Computed values

r2SCAN+rVV10 predicts that Sr₄AsS₂ (space group Cmmm) has a volume of 32.9 Å³/atom. GGA-PBE gives CrMn₃P₄ (space group Pm) a ΔH_f of -0.60 eV atom⁻¹. r2SCAN+rVV10 gives GaH₂Br₅ (space group P1) a density ρ of 3.68 g/cm³, an energy above the convex hull of competing phases of 13 meV atom⁻¹ and an E_coh of 2.46 eV atom⁻¹. r2SCAN+rVV10 predicts that CsMg₄P₃ (space group P4/mmm) has a net spin moment of 0.00 μB per atom. the Hubbard-I limit (on PBEsol, with multiplets scaled to measurement) gives Eu(OH)₂Cl (space group P2₁/m) a lanthanide valence in the Hubbard-I approximation of 3 and an energy to transfer an electron from the filled bands into the 4f shell of 3.25 eV. r2SCAN+rVV10 gives KLaSn₂O₆ (space group I4̄2m) a volume of 13.1 Å³/atom. GGA-PBE predicts that Ni₇Cu (space group P6̄m2) has a volume of 11.0 Å³/atom. r²SCAN gives AgBa₂AsO₆ (space group I4/m) a net spin moment of 0.00 μB per atom. r²SCAN predicts that ScCo3C (space group Pm-3m) has a density ρ of 6.90 g/cm³, an energy above the convex hull of competing phases of 84 meV atom⁻¹, an E_coh of 5.34 eV atom⁻¹ and an electronic DOS g(E_F) of 0.45 per eV per atom. r²SCAN gives CsRh4Zn2Ge2 (space group P4/mmm) a density ρ of 7.62 g/cm³, an energy above the convex hull of competing phases of 144 meV atom⁻¹, an E_coh of 4.06 eV atom⁻¹ and an electronic DOS g(E_F) of 0.27 per eV per atom. r2SCAN+rVV10 gives RbMn₄SbP₂ (space group P4mm) a ΔH_f of -0.53 eV atom⁻¹. GGA-PBE gives Al₃VO₆ (space group R3) a bulk modulus K of 222 GPa.